First-principles data

Compound & Space group & System & measured & Functional & Remark & Result \\
\hline
AlBN2 & Pmc2_1 & (0 1 0) surface plane, 5.0 Å thick & - & LDA & - & electron affinity 3.39 eV \\
Hf2Sn2S3Se5 & Cm & two-dimensional crystal, 2L & - & r2SCAN+rVV10 & doubtful & ionization potential 6.32 eV \\
rosiaite-type strontium metaantimonate & - & (11-20) surface plane, 8.1 Å thick & - & GGA-PBE & - & surface energy 1.11 J/m² \\
hcp metallic silver & P6_3/mmc & (0001) surface plane, 4.8 Å thick & Ag (Fm-3m): mean surface energy = 1.14 J/m² (crystal-vapor) & GGA-PBEsol & doubtful: it includes the strain energy of another functional's geometry & surface energy 1.01 J/m² \\
B20 nickel monosilicide & P2_13 & - & NiSi (Pnma): volume = 12.10 Å³/atom (diffraction) & PET-OMAD-S (machine-learned potential) & - & volume 11.2 Å³ per atom \\
Pt2Pd2Se4TeS3 & - & sheet & - & GGA-PBE & - & hole mass (harmonic mean over directions) 1.089 m_e; energy of mixing from PtPdSe2S2 and PtPdSe2Te2 as such sheets 4.517 meV/atom \\
VMoN2 & P-6m2 & - & - & PET-OMAD-S (machine-learned potential) & - & energy of formation -0.85 eV per atom \\
WMoS3O & Amm2 & - & - & GGA-PBEsol & doubtful: the cell and its end members may not have kept one structure & energy of mixing from WMoO4 and WMoS4 in the Cmmm structure 96.11 meV/atom \\
ordered Hf0.5Zr0.5N & Pm & O substituting for N (O_N) (site 1 of 6), 1 out of 12 & - & r²SCAN & - & lattice constant a 5.587 Å; lattice constant b 3.222 Å; lattice constant c 7.896 Å; mean distance from the doped site to its 6 nearest neighbours 2.346 Å; change in volume per atom 0.138 % \\
2H-copper indium oxide & P6_3/mmc & - & CuInO2 (R-3m): volume = 13.60 Å³/atom (diffraction) & PET-MAD-S 1.6 (machine-learned potential) & - & volume 13.6 Å³ per atom \\
ScTaRu2 & Fm-3m & - & - & GGA-PBEsol & - & volume 15.5 Å³ per atom \\
MoCo2 & Fd-3m & Cu substituting for Co (Cu_Co), 1 out of 16 & - & GGA-PBEsol & - & substitution energy 0.51 eV \\
HfReSi & P-62m & Ga substituting for Si (Ga_Si) (9-fold site), 16.7% Ga substitution & - & GGA-PBEsol & - & density of states within about 0.4 eV of the Fermi level 0.410 states/eV per atom \\
CdHg4S5 & Imm2 & (100) surface, 8.3 Å film & - & HSE06 & - & calculated band gap 1.74 eV \\
TiTaCN & R3m & (11-20) surface, 9.2 Å film & - & LDA & doubtful: it includes the strain energy of another functional's geometry & surface energy 3.38 J/m² \\
HfGeO4 & Cmmm & N substituting for O (next to 1 Ge and 2 Hf), 6.25% N & - & GGA-PBE & - & net spin moment of the cell 1 μB; largest spin moment on one atom 0.488 μB \\